Calculated properties

Task: estimate the DFT-r2SCAN result for U2Si (C2/m) (no spin).
Answer: atomic volume 19.3 Å³/atom

Task: estimate the DFT-HSE06 result for Cs2ThF6 (C2/m).
Answer: atomic volume 21.9 Å³/atom

Q: What does DFT-HSE06 give for LiAlC (Pnma)?
A: The atomic volume is 9.9 Å³/atom.

Task: estimate the DFT-PBE result for HfTa4VO3 (Pmn21).
Answer: atomic volume 14.5 Å³/atom

Task: estimate the r2SCAN+rVV10 result for CsLaO2 (P63/mmc).
Answer: atomic volume 20.8 Å³/atom

In experiments on Ba3SiO5 (I4/mcm), the volume is 16.62 Å³/atom (diffraction).
Task: estimate the DFT-HSE06 result for Ba3SiO5 (P-43m).
Answer: atomic volume 18.3 Å³/atom

Q: What does DFT-r2SCAN give for Mn2Rh4PbGe (P4/nmm)?
A: The atomic volume is 14.9 Å³/atom.

Task: estimate the r2SCAN+U result for Cu3Fe2CrO6 (C2/m).
Answer: atomic volume 11.3 Å³/atom

Task: estimate the DFT-r2SCAN result for ZrOsP (P-62m).
Answer: atomic volume 15.3 Å³/atom

In experiments on KPrS2 (R-3m), the volume is 27.77 Å³/atom (302 K, diffraction).
Q: What does HSEsol give for KPrS2 (R-3m)?
A: The atomic volume is 27.6 Å³/atom.

Experiment gives KNaSO4 (P3m1) a volume of 13.96 Å³/atom (diffraction).
Q: What does DFT-r2SCAN give for KNaSO4 (Cc)?
A: The atomic volume is 15.5 Å³/atom.

Task: estimate the DFT-r2SCAN result for BaY3H5 (P4/nmm).
Answer: atomic volume 17.8 Å³/atom

Q: What does DFT-PBE give for Ba2Bi2Te (Fmmm)?
A: The atomic volume is 40.0 Å³/atom.

Task: estimate the DFT-r2SCAN result for Mg3B2N4 (I213).
Answer: atomic volume 12.6 Å³/atom

Task: estimate the r2SCAN+U result for RbCoF4 (P-62m).
Answer: atomic volume 15.7 Å³/atom

Q: What does r2SCANh give for Li2ZnBe2Se4 (I-42m)?
A: The atomic volume is 18.4 Å³/atom.

Q: What does r2SCAN+rVV10 give for Pd3Se3SCl2 (Cm)?
A: The atomic volume is 21.2 Å³/atom.

Task: estimate the r2SCAN+rVV10 result for RbNa2BP2 (I4/mmm).
Answer: atomic volume 25.9 Å³/atom

Q: What does DFT-PBE give for ScNiAlSi (Cmc21)?
A: The atomic volume is 14.9 Å³/atom.

Q: What does r2SCAN+rVV10 give for Li2TiS3 (C2/m)?
A: The atomic volume is 16.2 Å³/atom.

In experiments on TlNiO3 (P21/c), the volume is 10.66 Å³/atom (diffraction).
Q: What does r2SCAN+U give for TlNiO3 (P21/c)?
A: The atomic volume is 10.7 Å³/atom.

Task: estimate the DFT-PBE result for Ta4Os4Rh (I4/mmm).
Answer: atomic volume 16.0 Å³/atom

Task: estimate the DFT-r2SCAN result for Sr4Pt5Sn3 (Amm2).
Answer: atomic volume 22.3 Å³/atom

When CaCu3Ti4O12 (Im-3) is measured, the volume is 10.01 Å³/atom (diffraction).
Q: What does r2SCAN+U give for A-site-ordered perovskite CaCu3Ti4O12?
A: The atomic volume is 10.1 Å³/atom.